First-principles data

Calculations on Sr substituting for Ba in Ba2AuSb (P4/mmm) (1 in 16) with GGA-PBEsol yield an energy of substitution of 0.06 eV.

Calculations on a neutral Rh-on-Au antisite in SrRhAuGa₂ (P4/nmm) (supercell size: 30 atoms, reference: pure elements) with GGA-PBEsol yield a defect formation enthalpy ΔHf of 0.03 eV.

Calculations on P at the C position (next to 6 Ti) in Ti₃NbC₂N₂ (R3m) (substituted fraction x = 1/8) with r²SCAN yield a DOS within ~0.4 eV of EF of 0.361 states/eV per atom.

With r²SCAN, we obtain for the (101̄0) surface plane of NiAgCu₄ (P3̄m1) (9.0 Å slab) (remark: doubtful: two programs disagree under PBEsol) a maximum site-projected spin moment of 0.619 μ_B.

With r²SCAN, we obtain for perovskite SrFeO₃ a C44 of 118.1 GPa, a maximum site-projected spin moment of 3.309 μ_B, a polycrystalline Poisson's ratio ν (Hill average) of 0.227, a polycrystalline longitudinal sound velocity of 7.215 km s⁻¹, a speed of sound (shear waves, polycrystal) of 4.290 km s⁻¹ and a Debye temperature from elastic wave velocities of 631.6 K. As measured, it has an ordered moment of 2.7 μB (perovskite, for Fe, 77 K, helical spin structure).

Calculations on Sn at the Ge position in GeS₂ (P4₂/nmc) (substituted fraction x = 1/8) with HSE06+D3(BJ) yield a computed largest energy gap near the Fermi level of 2.325 eV and a computed E_gap (HOMO-LUMO) of 2.325 eV. When undoped GeS2 (amorphous) is measured, the optical gap is 3.07 eV.

With r2SCAN+rVV10, we obtain for Te at the S position (site 2 of 2) in a sheet of ZrS₂I₂ (substituted fraction x = 1/12) an energy of substitution of 0.92 eV.

Calculations on Pb at the Nb position (4-fold site) in Nb₅Si₃ (Fmmm) (substituted fraction x = 1/20) with MACE-MPA-0 (machine-learned potential) yield an energy of substitution of 4.29 eV.

Calculations on In at the Ti position in AgMnTiS₄ (Imma) (substituted fraction x = 1/4) with HSE06 yield a DOS within ~0.4 eV of EF of 0.182 states/eV per atom, a spin polarization P close to the Fermi level of -30.46 %, a net spin magnetisation per cell of 0.939 μ_B and a maximum site-projected spin moment of 3.973 μ_B.

Calculations on the (001) surface plane of TiSiO₄ (P4̄2₁m) (11.4 Å slab) with LDA yield an EA of 3.98 eV.

With GGA-PBEsol, we obtain for Si at the Ga position in CdGa₂O₄ (P4̄2m) (substituted fraction x = 1/8) a computed largest energy gap near the Fermi level of 1.427 eV and a computed E_gap (HOMO-LUMO) of 0.000 eV. When undoped CdGa2O4 (Fd-3m) is measured, the band gap is 3.5 eV (powder, diffuse reflectance).

Calculations on Sn₄Bi₂P (R3̄m) with HSE06 yield a DOS within ~0.2 eV of EF of 0.403 states/eV per atom.

With HISS, we obtain for CaY₂AlO (P4/mmm) a K0 of 80 GPa.

With HSE03, we obtain for the (010) surface plane of ordered Ga₀.₂Al₀.₈P₀.₄Sb₀.₆ (Cm) (4.2 Å slab) a computed lowest direct bandgap of 2.163 eV.

With HISS+SOC, we obtain for a neutral S vacancy (4-fold site) in KAuS₃ (C2/c) (calculated in a cell of 30 atoms) a computed largest energy gap near the Fermi level of 2.731 eV and a computed E_gap (HOMO-LUMO) of 2.731 eV.

With HSE06, we obtain for wurtzite-stannite Ag₂HgSnSe₄ a computed band gap Eg of 0.46 eV.

Calculations on SrFe₂O₆ (P3̄1m) with AM05 yield a net magnetization of 0.67 μB/atom.

With GGA-PBEsol, we obtain for a neutral Ru vacancy in TiRu₂Al (P4/mmm) (supercell size: 32 atoms, reference: pure elements) a defect formation enthalpy ΔHf of 2.37 eV.

Calculations on the (112̄0) surface plane of Ag₆Cu (R3̄) (7.5 Å slab) with r²SCAN yield a computed band gap Eg of 0.00 eV.

Calculations on BaLa₂Zn₃ (P4/mmm) with PET-OMAD-S (machine-learned potential) (remark: doubtful: it relaxed to a cell whose proportions differ from the given one's by over 8%) yield a C44 of 23.40 GPa, a polycrystalline Poisson's ratio ν (Hill average) of 0.333, a polycrystalline longitudinal sound velocity of 3.084 km s⁻¹, a speed of sound (shear waves, polycrystal) of 1.542 km s⁻¹ and a Debye temperature from elastic wave velocities of 171.8 K.

Calculations on Na at the Nb position in rock-salt NbC (Fm3̄m) (substituted fraction x = 1/16) with HSE06 yield an energy of substitution of 4.57 eV.

With PBEsol+SOC, we obtain for Ce2InGe2 (P4/mbm) a net magnetization of 0.26 μB/atom.

Calculations on the (001) surface plane of ordered Si₀.₅Ge₀.₅ (Pmma) (slab thickness 16.6 Å, H-passivated) with SCAN+rVV10 yield an EA of 3.76 eV.

With GGA-PBEsol, we obtain for Mn at the Fe position in Ni₃Fe (P6₃/mmc) (substituted fraction x = 1/6) an energy of substitution of 0.01 eV.

Calculations on a neutral Ni-on-Ir antisite (next to 12 Ir) in Ir3Ni (P-6m2) (36-atom cell) with r2SCAN+SOC yield a DOS within ~0.4 eV of EF of 1.327 states/eV per atom.

With GGA-PBEsol, we obtain for Li substituting for Pd in La2PdAgSb4 (P-4m2) (1 in 4) a DOS within ~0.4 eV of EF of 0.470 states/eV per atom.

With r²SCAN, we obtain for neutral interstitial O in FeBiO₄ (Cmmm) (calculated in a cell of 24 atoms) (remark: doubtful: the cells may be in different spin or electronic states, so their differences needn't come from the stated change) a net spin magnetisation per cell of 15.15 μ_B.

Calculations on a sheet of ordered In₀.₈₇₅Ga₀.₁₂₅Se₀.₆₂₅S₀.₃₇₅ with HSE06 yield a computed largest energy gap near the Fermi level of 2.347 eV and a computed E_gap (HOMO-LUMO) of 2.347 eV.

Calculations on a sheet of GeGaSbSe with r²SCAN (remark: doubtful) yield an EA of 4.09 eV.

Calculations on Cr at the Cd position in wurtz-stannite Cu₂CdSiS₄ (substituted fraction x = 1/4) with BEEF-vdW yield a net spin magnetisation per cell of 4 μ_B and a maximum site-projected spin moment of 3.632 μ_B.

With SOGGA, we obtain for Zr₃Co₈Ni (Cm) a DOS within ~0.4 eV of EF of 1.382 states/eV per atom, a spin polarization P close to the Fermi level of -47.25 % and a maximum site-projected spin moment of 1.261 μ_B.

With GGA-PBEsol, we obtain for a neutral Hf vacancy (next to 2 Ga, 2 Hf and 10 Zn) in Hf₂Zn₃Ga (Pmm2) (supercell size: 36 atoms, reference: pure elements) a defect formation enthalpy ΔHf of 2.65 eV.